DFT results

Calculations on beta-SeO2 (+0.8% biaxial strain in the (001) plane) with HSE06+D3(BJ) (remark: without LO-TO splitting) yield a highest zone-center phonon frequency of 964 cm⁻¹.
With CHGNet 0.3.0+D3(BJ) (machine-learned potential), we obtain for Mg3Mn3Se4Te2 (space group P3m1) (+2% biaxial strain in the (0001) plane) (remark: not the ground state; without LO-TO splitting) a highest zone-center phonon frequency of 242 cm⁻¹.
Calculations on rhombohedral ZrTi2Se6 (space group R-3, No. 148) with r2SCAN+D3(BJ) (remark: without LO-TO splitting) yield a highest zone-center phonon frequency of 286 cm⁻¹.
Calculations on rhombohedral BaPdCdGa (space group R3m, No. 160) (+1% uniaxial strain along [0001]) with PET-OMAD-S (machine-learned potential) (remark: without LO-TO splitting) yield a highest zone-center phonon frequency of 177 cm⁻¹.
Calculations on tetragonal Pd2Cu2InSn (space group I4mm, No. 107) with HSE06 hybrid DFT (remark: without LO-TO splitting) yield a highest zone-center phonon frequency of 195 cm⁻¹.
Calculations on orthorhombic RbHgAuS2 (space group Cmme, No. 67) with MACE-MPA-0 (machine-learned potential) (remark: without LO-TO splitting) yield a highest zone-center phonon frequency of 327 cm⁻¹.
With r2SCAN meta-GGA, we obtain for trigonal Ni2AuSn2 (space group P3m1, No. 156) (at 3 GPa) (remark: without LO-TO splitting) a highest zone-center phonon frequency of 248 cm⁻¹.
With MACE-MPA-0 (machine-learned potential), we obtain for hexagonal Ba5Mg (space group P-62m, No. 189) (remark: without LO-TO splitting) a highest zone-center phonon frequency of 78 cm⁻¹.
Calculations on orthorhombic Ta2O5 (space group Cmmm, No. 65) (at 6 GPa) with GGA-PBEsol (remark: without LO-TO splitting) yield a highest zone-center phonon frequency of 898 cm⁻¹.
Calculations on Hg3CdSe2Te2 (space group Pmm2) with r2SCAN meta-GGA (remark: without LO-TO splitting) yield a highest zone-center phonon frequency of 168 cm⁻¹.
With PET-OMat-S (machine-learned potential), we obtain for monoclinic Sr2ZnCd3Ga2Si2 (space group C2, No. 5) (remark: without LO-TO splitting) a highest zone-center phonon frequency of 299 cm⁻¹.
With rVV10, we obtain for rhombohedral La2IrNi (space group R3m, No. 160) (remark: without LO-TO splitting) a highest zone-center phonon frequency of 249 cm⁻¹.
With DFT-LDA, we obtain for B1 SrO (remark: without LO-TO splitting) a highest zone-center phonon frequency of 220 cm⁻¹. Experiment gives it a highest zone-centre phonon of 227 cm⁻¹ (infrared dielectric response).
With MACE-MPA-0 (machine-learned potential), we obtain for trigonal MgCu3In2 (space group P-3m1, No. 164) (remark: without LO-TO splitting) a highest zone-center phonon frequency of 218 cm⁻¹.
With GFN1-xTB (tight binding), we obtain for SiGe7 (space group P-4m2) (at 4 GPa) (remark: without LO-TO splitting) a highest zone-center phonon frequency of 346 cm⁻¹.
With r2SCAN meta-GGA, we obtain for monoclinic In2Al (space group C2/m, No. 12) (remark: without LO-TO splitting) a highest zone-center phonon frequency of 178 cm⁻¹.
With EAM (force field), we obtain for D022 TaPt3 (space group I4/mmm, No. 139) (remark: without LO-TO splitting) a highest zone-center phonon frequency of 149 cm⁻¹.
Calculations on tetragonal Ba2RuSnO6 (space group P4/mmm, No. 123) with r2SCAN meta-GGA (remark: doubtful; without LO-TO splitting) yield a highest zone-center phonon frequency of 690 cm⁻¹.
With r2SCAN meta-GGA, we obtain for cubic CdLa3O (space group Pm-3m, No. 221) (remark: without LO-TO splitting) a highest zone-center phonon frequency of 337 cm⁻¹.
Calculations on tetragonal Ti2NiAu (space group P4mm, No. 99) (+2.4% biaxial strain in the (100) plane, other dimensions held) with r2SCAN meta-GGA (remark: without LO-TO splitting) yield a highest zone-center phonon frequency of 278 cm⁻¹.
Calculations on orthorhombic Ca2SnO4 (space group Pbam, No. 55) (at 6 GPa) with GGA-PBEsol (remark: without LO-TO splitting) yield a highest zone-center phonon frequency of 623 cm⁻¹.
Calculations on Zr2AuAg (space group Cmmm) (on the lattice of Zr2AuZn) with r2SCAN meta-GGA (remark: without LO-TO splitting) yield a highest zone-center phonon frequency of 228 cm⁻¹.
With Tersoff (force field), we obtain for rhombohedral Ge3Si11 (space group R3m, No. 160) (remark: without LO-TO splitting) a highest zone-center phonon frequency of 522 cm⁻¹.
Calculations on cubic Zr2MoAu (space group Fm-3m, No. 225) with HISS (remark: without LO-TO splitting) yield a highest zone-center phonon frequency of 196 cm⁻¹.